Simulation summary

Sr2ZrFeO6 in Fm-3m, -1.6% uniaxial strain along [110] by DFT (PBE) -> magnetic moment 0.2 μB/atom
rutile-type silicon dioxide, +1.5% strain applied along the [100] axis by GW (G₀W₀@PBE) -> calculated smallest valence-to-conduction band gap at the same k-point 7.827 eV [lab value: unstrained SiO2 (P42/mnm): optical gap = 8.75 eV (single crystal, 290 K, optical absorption threshold)]
GeSc₂SeTe₃, two-dimensional structure by PW91 (remark: doubtful) -> work function 4.9 eV
FeBr₂ (ferrous bromide), two-dimensional structure, both in-plane lattice constants changed by +1% by DFT (PBEsol) -> work function 5.2 eV